Simulation summary

compound & symmetry & case & functional & remark & result & measured \\
\hline
rhombohedral PbSi5N8 & R-3m & - & GFN1-xTB (tight binding) & - & volume 9.8 Å³/atom & - \\
tetragonal InVO4 (indium vanadate) & I4_1/a & - & PBEsol & - & calculated band gap 1.60 eV & - \\
cubic Sn3Ag & Pm-3m & - & PET-MAD-S 1.6 (machine-learned potential) & - & energy of formation 0.22 eV/atom & - \\
tetragonal Pb2CsCl5 & I4/mcm & - & HSE06@PBE & - & calculated band gap 4.74 eV & optical gap 4.27 eV (tetragonal layered, optical absorption) \\
orthorhombic TiZr3Se8 & Amm2 & - & PBEsol & doubtful: it relaxed to a cell whose proportions differ from the given one's by over 8% & lowest optical phonon at the zone centre (negative if imaginary) -65.39 cm⁻¹ & - \\
ZrTe2 & - & sheet, -0.5% uniaxial strain along a shortest lattice vector & PBEsol & - & work function 4.94 eV & - \\
cubic K3SbS4 (potassium thioantimonate) & I-43m & - & LAK & - & hole mass (harmonic mean over directions) 1.608 m_e & - \\
orthorhombic TiSi2O6 & C222 & - & PBE & - & density 2.319 g/cm³; mean distance to the nearest neighbour 1.648 Å; lattice constant a 5.171 Å; lattice constant b 9.474 Å; lattice constant c 5.847 Å; mean distance from the Ti site to its 4 nearest neighbours 1.810 Å & - \\
rhombohedral GaIn2BiO6 & R3 & - & PBEsol & - & mean electron mass 1.04 m_e & - \\
L12 AuAg3 & Pm-3m & - & r2SCAN & - & lowest optical phonon at the zone centre (negative if imaginary) 96.32 cm⁻¹ & - \\
ferroelectric sodium nitrite & - & +0.8% [001] uniaxial strain & BLYP+D3(BJ) & - & calculated band gap 2.31 eV & unstrained NaNO2 (Imm2): optical gap 3.22 eV (77 K, optical absorption onset) \\
TiTa2NbCo8 & R3m & - & MACE-MPA-0 (machine-learned potential) & - & elastic constant C44 68.49 GPa & - \\
trigonal Zn8S4Se3Te & P3m1 & - & PBE & - & calculated band gap 0.17 eV & - \\
hexagonal Mo2HfN3 & P-6m2 & (0001)-plane biaxial strain: -1.2% & PBEsol & - & density of states within about 0.4 eV of the Fermi level 0.385 states/eV per atom; energy relative to the unstrained cell 6.034 meV/atom; mean in-plane stress, positive in tension -7.672 GPa & - \\
manganese aluminum boride MAB phase & - & FM state & r2SCAN & - & net moment 0.18 μB/atom & - \\
cubic WCoSr2S6 & Fm-3m & under an applied pressure of 8 GPa & revTPSS & doubtful & density of states within about 0.2 eV of the Fermi level 0.330 states/eV per atom; spin polarisation near the Fermi level 51.60 % & - \\